1. IrPdGeSi (Pm): LDA volume 15 Å³/atom
2. AlBN2 (P-4m2, tetragonal), biaxial ε∥ = -1%, (110) plane: HSE06 theoretical smallest direct gap 4.310 eV
3. Pb3HfTi2O9 (P4/mmm): PBEsol mean electron effective mass 0.71 m_e
4. Fe3Co3Ga2C (P4mm, tetragonal), at 6 GPa: rSCAN density of states within about 0.2 eV of the Fermi level 0.581 states/eV per atom, spin polarisation near the Fermi level -15.39 %, largest spin moment on one atom 2.751 μB
5. β-TaNO (P21/c), +0.8% biaxial strain in the (010) plane: HSE06@PBE theoretical smallest direct gap 3.615 eV; vs observed: unstrained TaNO (P21/c): smallest direct gap = 2.67 eV (powder, optical)
6. Si3As4 (P31c), -1.2% biaxial strain in the (0001) plane: PET-MAD-S 1.6+D3(BJ) (machine-learned potential) energy relative to the unstrained cell 2.391 meV/atom, mean in-plane stress, positive in tension -1.424 GPa
7. ordered Hf0.75Zr0.25O2 (Pmm2, orthorhombic), +0.5% uniaxial strain parallel to [001]: PBEsol (remark: doubtful) hole mass (harmonic mean over directions) 1.164 m_e
8. Li2CoMn3O8 (R-3m, rhombohedral): r²SCAN net magnetic moment 0.6 μB/atom
9. Co4FePt3 (I4/mmm), +2% biaxial strain in the (001) plane: PBE volume 13 Å³/atom
10. AsPN2Cl4 (Cm, monoclinic), +4.5% [010] uniaxial strain, lateral dimensions fixed: PBE+D3(BJ) (remark: doubtful) hole mass (harmonic mean over directions) 3.797 m_e
11. Si3GeN4SeO (P1, triclinic): PBE (remark: doubtful) hole mass (harmonic mean over directions) 3.156 m_e
12. Ca6AuGa (C2/m): PET-OMAD-S (machine-learned potential) volume 32 Å³/atom
13. LaScO3 (P3m1, trigonal), at 4 GPa: revPBE (remark: doubtful) hole mass (harmonic mean over directions) 1.977 m_e
14. Hf2Rh (I4/mcm, tetragonal), biaxial ε∥ = +2%, (100) plane: LDA theoretical band gap 0.0 eV; vs observed: unstrained Hf2Rh (Ti2Ni type, Fd-3m): band gap = 0 eV (a metal, no gap)
15. ordered In0.5Ga0.5N (P-4m2, tetragonal): PET-MAD-S 1.6 (machine-learned potential) volume 13 Å³/atom
16. CoPt7Ni6 (C2/m, monoclinic), +1.5% uniaxial strain parallel to [001]: LDA lattice constant a 8.008 Å, lattice constant b 3.739 Å, lattice constant c 12.02 Å, density 16.71 g/cm³, mean distance to the nearest neighbour 2.569 Å, shortest distance from Ni to its first shell of neighbours 2.567 Å